Computed values

cadmium metastannate (CdSnO3) in No. 155
functional: MACE-MPA-0 (machine-learned potential)
VRH shear modulus G: 47.29 GPa
E_VRH: 127.3 GPa
C11: 225.1 GPa
C12: 132.6 GPa
C13: 90.07 GPa
C33: 186.3 GPa

monoclinic GaAlO3 in C2/m, +6.75% shear strain between [001] and [010]
functional: PBE0@PBE
calculated bandgap energy: 6.0 eV
observed: GaAlO3 (alloy, R-3c): band gap = 6.45 eV (film, XPS energy-loss onset)

Al2GeSiO7 in No. 8
functional: DFT (PBEsol)
remark: without LO-TO splitting
maximum zone-center phonon frequency (no LO-TO splitting): 1096 cm⁻¹

CoPtSi4 in No. 166
functional: DFT (r2SCAN)
remark: doubtful: it includes the strain energy of another functional's geometry
formation energy from the elements: -0.4 eV per atom

anti-CdCl2-type Cs2O in R-3m
functional: DFT (PBEsol)
remark: without LO-TO splitting
maximum zone-center phonon frequency (no LO-TO splitting): 287 cm⁻¹

MoSn2 in No. 180
functional: DFT (LDA)
formation energy from the elements: 0.1 eV per atom

TiBrCl in No. 70
functional: DFT (LDA)
remark: doubtful
CBM effective mass: 1.45 m₀

AlBNP in No. 156
functional: DFT (r2SCAN)
remark: without LO-TO splitting
maximum zone-center phonon frequency (no LO-TO splitting): 833 cm⁻¹

Al6N5P in No. 156
functional: DFT (r2SCAN)
remark: doubtful: it includes the strain energy of another functional's geometry
formation energy from the elements: -1.3 eV per atom

LaMnSi2 in No. 63, biaxially strained by -3% in the (100) plane
functional: AM05
D(E) averaged from about 0.2 eV below to about 0.2 eV above E_F: 0.508 states/eV per atom
spin polarisation of the electronic states near the Fermi level: -27.11 %
maximum atom-resolved spin moment: 1.776 Bohr magnetons
observed: unstrained LaMnSi2 (Cmcm): ordered moment = 2.07 μB (for Mn, 2 K, neutron powder diffraction)

Rb3Mn2F9 in No. 194
functional: PBE+U
cell volume per atom: 18 Å^3/atom

KMnPtF5 in Imma
functional: PBE+U
maximum atom-resolved spin moment: 4.660 Bohr magnetons

NaLuTi2O6 in Amm2, at 2.5 GPa
functional: AM05
hole effective mass (harmonic mean over directions): 1.479 m₀

RuNi7Si4 in No. 164
functional: DFT (PBE)
remark: doubtful: the average over energy may be far from the value at the Fermi level itself, and can even change the other way
D(E) averaged from about 0.4 eV below to about 0.4 eV above E_F: 0.547 states/eV per atom

C54-titanium disilicide, P = 4 GPa
functional: DFT (PBEsol)
D(E) averaged from about 0.2 eV below to about 0.2 eV above E_F: 0.358 states/eV per atom

ordered Sn0.25Si0.75 in No. 160, at the lattice parameters of GeSi3
functional: SCAN
remark: doubtful: the gap is so narrow that the bands may be crossed or inverted
calculated bandgap energy: 0.1 eV